Computed values

Formula	Symmetry	System	Method	Calculated bandgap [eV]	experiment
4H-SnS2	P63mc	-	PBE+D3(BJ)	1.1	band gap = 2.22 eV (4-layer polytype, optical absorption)
NaHS	P21/m	-	HSE	4.4	-
(11-20)-oriented Al2PSb surface	P3m1	4.1 Å thick layer	GGA-PBEsol	1.7	-
(110)-oriented RhTaO4 surface	I41md	9.5 Å thick layer	BLYP	0.5	-
zinc blende ZnS	-	-	MS2	2.7	band gap = 3.6 eV (sphalerite, at Γ)
(100)-oriented Si2CN4 surface	Aea2	5.5 Å thick layer	PBE0@PBE	5.7	-
TiNiSi2	Pmn21	(100) surface, 3.8 Å film	vdW-DF-cx	0.0	-
Cd4HgSSe4	Cm	-	HSE	1.0	-